First-principles data

With HSE06, we obtain for orthorhombic-I hafnium dioxide (keeping the TiO2 lattice) a calculated smallest direct gap of 5.350 eV. Experimentally, unstrained HfO2 (monoclinic, P21/c) has a smallest direct gap of 5.61 eV (powder, 300 K, diffuse reflectance).
Calculations on AlB2N3 in No. 38 (under 4 GPa pressure) with PBE+D3(BJ) yield a calculated smallest direct gap of 2.328 eV.
Calculations on Mg2CdO3 in No. 12 (+1.5% biaxial strain parallel to (100)) with PBE yield a calculated smallest direct gap of 2.336 eV.
With LDA, we obtain for InAlPSb in R3m (+2% biaxial strain in the (0001) plane, other dimensions held) (remark: doubtful: the gap is so narrow that the bands may be crossed or inverted) a calculated smallest direct gap of 0.032 eV.